Simulation summary

r2SCAN+U run on copper titanate (space group P-1) (remark: without scattering by spins) finished: κ_ph,a (300 K, r2SCAN+U BTE) = 9.08 W m⁻¹ K⁻¹, κ_lat,b (300 K, BTE, r²SCAN+U) = 8.49 W m⁻¹ K⁻¹, phonon thermal conductivity in the c direction at 300 K from the BTE with r2SCAN+U force constants = 9.41 W m⁻¹ K⁻¹, phonon thermal conductivity κ_ph in the direction where it is highest, from the Boltzmann equation with r2SCAN+U at 300 K = 10.12 W m⁻¹ K⁻¹, average lattice thermal conductivity of the isotopically pure crystal at 300 K (BTE, r2SCAN+U) = 8.09 W m⁻¹ K⁻¹
r2SCAN+U run on Co3Mn7O11 (space group P1) (remark: without scattering by spins) finished: κ_ph,a (300 K, r2SCAN+U BTE) = 3.59 W m⁻¹ K⁻¹, κ_lat,b (300 K, BTE, r²SCAN+U) = 3.84 W m⁻¹ K⁻¹, phonon thermal conductivity in the c direction at 300 K from the BTE with r2SCAN+U force constants = 3.51 W m⁻¹ K⁻¹, phonon thermal conductivity κ_ph in the direction where it is highest, from the Boltzmann equation with r2SCAN+U at 300 K = 4.21 W m⁻¹ K⁻¹, average lattice thermal conductivity of the isotopically pure crystal at 300 K (BTE, r2SCAN+U) = 3.68 W m⁻¹ K⁻¹
r2SCAN+U run on Ca2ZnFeSi4O12 (space group C2) (remark: without scattering by spins) finished: κ_ph,a (300 K, r2SCAN+U BTE) = 3.67 W m⁻¹ K⁻¹, κ_lat,b (300 K, BTE, r²SCAN+U) = 3.05 W m⁻¹ K⁻¹, phonon thermal conductivity in the c direction at 300 K from the BTE with r2SCAN+U force constants = 6.57 W m⁻¹ K⁻¹, phonon thermal conductivity κ_ph in the direction where it is highest, from the Boltzmann equation with r2SCAN+U at 300 K = 6.68 W m⁻¹ K⁻¹, average lattice thermal conductivity of the isotopically pure crystal at 300 K (BTE, r2SCAN+U) = 4.49 W m⁻¹ K⁻¹
r2SCAN+U run on strontium molybdate (space group P2_1/c) finished: κ_ph,a (300 K, r2SCAN+U BTE) = 0.97 W m⁻¹ K⁻¹, κ_lat,b (300 K, BTE, r²SCAN+U) = 1.03 W m⁻¹ K⁻¹, phonon thermal conductivity in the c direction at 300 K from the BTE with r2SCAN+U force constants = 1.05 W m⁻¹ K⁻¹, phonon thermal conductivity κ_ph in the direction where it is highest, from the Boltzmann equation with r2SCAN+U at 300 K = 1.05 W m⁻¹ K⁻¹, Λ_50 (r2SCAN+U phonon BTE, 300 K) = 1.7 nm, average lattice thermal conductivity of the isotopically pure crystal at 300 K (BTE, r2SCAN+U) = 1.01 W m⁻¹ K⁻¹; vs experiment: SrMoO4 (I41/a): thermal conductivity 4.2 W/(m K) (in the basal plane, 300 K); SrMoO4 (tetragonal, I41/a): thermal conductivity 4.2 W/(m K) (single crystal, along c, 300 K)
r2SCAN+U run on MnSnGeO6 (space group P42nm) (remark: without scattering by spins) finished: κ_ph,a (300 K, r2SCAN+U BTE) = 21.20 W m⁻¹ K⁻¹, κ_lat,b (300 K, BTE, r²SCAN+U) = 21.20 W m⁻¹ K⁻¹, phonon thermal conductivity in the c direction at 300 K from the BTE with r2SCAN+U force constants = 26.51 W m⁻¹ K⁻¹, phonon thermal conductivity κ_ph in the direction where it is highest, from the Boltzmann equation with r2SCAN+U at 300 K = 26.51 W m⁻¹ K⁻¹, average lattice thermal conductivity of the isotopically pure crystal at 300 K (BTE, r2SCAN+U) = 23.81 W m⁻¹ K⁻¹
r2SCAN+U run on Mg15CoO16 (space group P4/mmm) (remark: without scattering by spins) finished: κ_ph,a (300 K, r2SCAN+U BTE) = 34.64 W m⁻¹ K⁻¹, κ_lat,b (300 K, BTE, r²SCAN+U) = 34.64 W m⁻¹ K⁻¹, phonon thermal conductivity in the c direction at 300 K from the BTE with r2SCAN+U force constants = 37.74 W m⁻¹ K⁻¹, phonon thermal conductivity κ_ph in the direction where it is highest, from the Boltzmann equation with r2SCAN+U at 300 K = 37.74 W m⁻¹ K⁻¹, average lattice thermal conductivity of the isotopically pure crystal at 300 K (BTE, r2SCAN+U) = 37.52 W m⁻¹ K⁻¹
r2SCAN+U run on Hf2MoO6 (space group P-1) (remark: without scattering by spins) finished: κ_ph,a (300 K, r2SCAN+U BTE) = 25.11 W m⁻¹ K⁻¹, κ_lat,b (300 K, BTE, r²SCAN+U) = 15.60 W m⁻¹ K⁻¹, phonon thermal conductivity in the c direction at 300 K from the BTE with r2SCAN+U force constants = 18.21 W m⁻¹ K⁻¹, phonon thermal conductivity κ_ph in the direction where it is highest, from the Boltzmann equation with r2SCAN+U at 300 K = 25.13 W m⁻¹ K⁻¹, average lattice thermal conductivity of the isotopically pure crystal at 300 K (BTE, r2SCAN+U) = 19.61 W m⁻¹ K⁻¹
r2SCAN+U run on Ca2CuNi2V3O12 (space group C2/c) (remark: without scattering by spins) finished: κ_ph,a (300 K, r2SCAN+U BTE) = 2.18 W m⁻¹ K⁻¹, κ_lat,b (300 K, BTE, r²SCAN+U) = 1.85 W m⁻¹ K⁻¹, phonon thermal conductivity in the c direction at 300 K from the BTE with r2SCAN+U force constants = 1.95 W m⁻¹ K⁻¹, phonon thermal conductivity κ_ph in the direction where it is highest, from the Boltzmann equation with r2SCAN+U at 300 K = 2.33 W m⁻¹ K⁻¹, average lattice thermal conductivity of the isotopically pure crystal at 300 K (BTE, r2SCAN+U) = 2.00 W m⁻¹ K⁻¹
r2SCAN+U run on Na2PbNiO4 (space group P2/m) (remark: without scattering by spins) finished: κ_ph,a (300 K, r2SCAN+U BTE) = 6.10 W m⁻¹ K⁻¹, κ_lat,b (300 K, BTE, r²SCAN+U) = 7.41 W m⁻¹ K⁻¹, phonon thermal conductivity in the c direction at 300 K from the BTE with r2SCAN+U force constants = 3.98 W m⁻¹ K⁻¹, phonon thermal conductivity κ_ph in the direction where it is highest, from the Boltzmann equation with r2SCAN+U at 300 K = 7.41 W m⁻¹ K⁻¹, average lattice thermal conductivity of the isotopically pure crystal at 300 K (BTE, r2SCAN+U) = 5.72 W m⁻¹ K⁻¹
r2SCAN+U run on Zn2W3O8 (space group P2_13) finished: κ_ph,a (300 K, r2SCAN+U BTE) = 7.31 W m⁻¹ K⁻¹, κ_lat,b (300 K, BTE, r²SCAN+U) = 7.31 W m⁻¹ K⁻¹, phonon thermal conductivity in the c direction at 300 K from the BTE with r2SCAN+U force constants = 7.31 W m⁻¹ K⁻¹, phonon thermal conductivity κ_ph in the direction where it is highest, from the Boltzmann equation with r2SCAN+U at 300 K = 7.31 W m⁻¹ K⁻¹, Λ_50 (r2SCAN+U phonon BTE, 300 K) = 129.9 nm, average lattice thermal conductivity of the isotopically pure crystal at 300 K (BTE, r2SCAN+U) = 7.35 W m⁻¹ K⁻¹
r2SCAN+U run on NbV3O8 (space group Cm) (remark: without scattering by spins) finished: κ_ph,a (300 K, r2SCAN+U BTE) = 5.28 W m⁻¹ K⁻¹, κ_lat,b (300 K, BTE, r²SCAN+U) = 8.60 W m⁻¹ K⁻¹, phonon thermal conductivity in the c direction at 300 K from the BTE with r2SCAN+U force constants = 5.46 W m⁻¹ K⁻¹, phonon thermal conductivity κ_ph in the direction where it is highest, from the Boltzmann equation with r2SCAN+U at 300 K = 8.60 W m⁻¹ K⁻¹, average lattice thermal conductivity of the isotopically pure crystal at 300 K (BTE, r2SCAN+U) = 6.48 W m⁻¹ K⁻¹
r2SCAN+U run on AgCuO2 (space group C2/m) (remark: without scattering by electrons) finished: κ_ph,a (300 K, r2SCAN+U BTE) = 2.23 W m⁻¹ K⁻¹, κ_lat,b (300 K, BTE, r²SCAN+U) = 25.38 W m⁻¹ K⁻¹, phonon thermal conductivity in the c direction at 300 K from the BTE with r2SCAN+U force constants = 6.32 W m⁻¹ K⁻¹, phonon thermal conductivity κ_ph in the direction where it is highest, from the Boltzmann equation with r2SCAN+U at 300 K = 25.38 W m⁻¹ K⁻¹, average lattice thermal conductivity of the isotopically pure crystal at 300 K (BTE, r2SCAN+U) = 11.18 W m⁻¹ K⁻¹
r2SCAN+U run on sodium cobalt oxide (space group P6_3mc) finished: κ_ph,a (300 K, r2SCAN+U BTE) = 48.58 W m⁻¹ K⁻¹, κ_lat,b (300 K, BTE, r²SCAN+U) = 48.58 W m⁻¹ K⁻¹, phonon thermal conductivity in the c direction at 300 K from the BTE with r2SCAN+U force constants = 10.70 W m⁻¹ K⁻¹, phonon thermal conductivity κ_ph in the direction where it is highest, from the Boltzmann equation with r2SCAN+U at 300 K = 48.58 W m⁻¹ K⁻¹, Λ_50 (r2SCAN+U phonon BTE, 300 K) = 34.5 nm, average lattice thermal conductivity of the isotopically pure crystal at 300 K (BTE, r2SCAN+U) = 35.99 W m⁻¹ K⁻¹; vs experiment: NaCoO2 (R-3m): thermal conductivity 37 W/(m K) (in the basal plane, 300 K)
r2SCAN+U run on Sr(VO)2(PO4)2 (space group Fdd2) (remark: without scattering by spins) finished: κ_ph,a (300 K, r2SCAN+U BTE) = 3.86 W m⁻¹ K⁻¹, κ_lat,b (300 K, BTE, r²SCAN+U) = 3.59 W m⁻¹ K⁻¹, phonon thermal conductivity in the c direction at 300 K from the BTE with r2SCAN+U force constants = 5.51 W m⁻¹ K⁻¹, phonon thermal conductivity κ_ph in the direction where it is highest, from the Boltzmann equation with r2SCAN+U at 300 K = 5.51 W m⁻¹ K⁻¹, average lattice thermal conductivity of the isotopically pure crystal at 300 K (BTE, r2SCAN+U) = 4.33 W m⁻¹ K⁻¹
r2SCAN+U run on NiSnO3 (space group R-3) (remark: without scattering by spins) finished: κ_ph,a (300 K, r2SCAN+U BTE) = 13.69 W m⁻¹ K⁻¹, κ_lat,b (300 K, BTE, r²SCAN+U) = 13.69 W m⁻¹ K⁻¹, phonon thermal conductivity in the c direction at 300 K from the BTE with r2SCAN+U force constants = 14.58 W m⁻¹ K⁻¹, phonon thermal conductivity κ_ph in the direction where it is highest, from the Boltzmann equation with r2SCAN+U at 300 K = 14.58 W m⁻¹ K⁻¹, average lattice thermal conductivity of the isotopically pure crystal at 300 K (BTE, r2SCAN+U) = 14.27 W m⁻¹ K⁻¹
r2SCAN+U run on Pt2TiO6 (space group Pmn2_1) finished: κ_ph,a (300 K, r2SCAN+U BTE) = 22.53 W m⁻¹ K⁻¹, κ_lat,b (300 K, BTE, r²SCAN+U) = 7.57 W m⁻¹ K⁻¹, phonon thermal conductivity in the c direction at 300 K from the BTE with r2SCAN+U force constants = 10.63 W m⁻¹ K⁻¹, phonon thermal conductivity κ_ph in the direction where it is highest, from the Boltzmann equation with r2SCAN+U at 300 K = 22.53 W m⁻¹ K⁻¹, Λ_50 (r2SCAN+U phonon BTE, 300 K) = 47.4 nm, average lattice thermal conductivity of the isotopically pure crystal at 300 K (BTE, r2SCAN+U) = 13.64 W m⁻¹ K⁻¹
r2SCAN+U run on KPb2MgZnV3O12 (space group Ibca) finished: κ_ph,a (300 K, r2SCAN+U BTE) = 1.02 W m⁻¹ K⁻¹, κ_lat,b (300 K, BTE, r²SCAN+U) = 0.97 W m⁻¹ K⁻¹, phonon thermal conductivity in the c direction at 300 K from the BTE with r2SCAN+U force constants = 0.91 W m⁻¹ K⁻¹, phonon thermal conductivity κ_ph in the direction where it is highest, from the Boltzmann equation with r2SCAN+U at 300 K = 1.02 W m⁻¹ K⁻¹, Λ_50 (r2SCAN+U phonon BTE, 300 K) = 1.2 nm, average lattice thermal conductivity of the isotopically pure crystal at 300 K (BTE, r2SCAN+U) = 0.97 W m⁻¹ K⁻¹
r2SCAN+U run on spinel Cu2GeO4 (space group I41/amd) (remark: without scattering by spins) finished: κ_ph,a (300 K, r2SCAN+U BTE) = 25.70 W m⁻¹ K⁻¹, κ_lat,b (300 K, BTE, r²SCAN+U) = 25.70 W m⁻¹ K⁻¹, phonon thermal conductivity in the c direction at 300 K from the BTE with r2SCAN+U force constants = 6.62 W m⁻¹ K⁻¹, phonon thermal conductivity κ_ph in the direction where it is highest, from the Boltzmann equation with r2SCAN+U at 300 K = 25.70 W m⁻¹ K⁻¹, average lattice thermal conductivity of the isotopically pure crystal at 300 K (BTE, r2SCAN+U) = 19.69 W m⁻¹ K⁻¹
r2SCAN+U run on BaCuO2(O2) (space group P-1) (remark: without scattering by spins) finished: κ_ph,a (300 K, r2SCAN+U BTE) = 2.55 W m⁻¹ K⁻¹, κ_lat,b (300 K, BTE, r²SCAN+U) = 2.75 W m⁻¹ K⁻¹, phonon thermal conductivity in the c direction at 300 K from the BTE with r2SCAN+U force constants = 2.35 W m⁻¹ K⁻¹, phonon thermal conductivity κ_ph in the direction where it is highest, from the Boltzmann equation with r2SCAN+U at 300 K = 3.27 W m⁻¹ K⁻¹, average lattice thermal conductivity of the isotopically pure crystal at 300 K (BTE, r2SCAN+U) = 2.65 W m⁻¹ K⁻¹
r2SCAN+U run on MgMnF4 (space group P2_1/c) (remark: without scattering by spins) finished: κ_ph,a (300 K, r2SCAN+U BTE) = 6.16 W m⁻¹ K⁻¹, κ_lat,b (300 K, BTE, r²SCAN+U) = 5.82 W m⁻¹ K⁻¹, phonon thermal conductivity in the c direction at 300 K from the BTE with r2SCAN+U force constants = 6.98 W m⁻¹ K⁻¹, phonon thermal conductivity κ_ph in the direction where it is highest, from the Boltzmann equation with r2SCAN+U at 300 K = 7.91 W m⁻¹ K⁻¹, average lattice thermal conductivity of the isotopically pure crystal at 300 K (BTE, r2SCAN+U) = 6.55 W m⁻¹ K⁻¹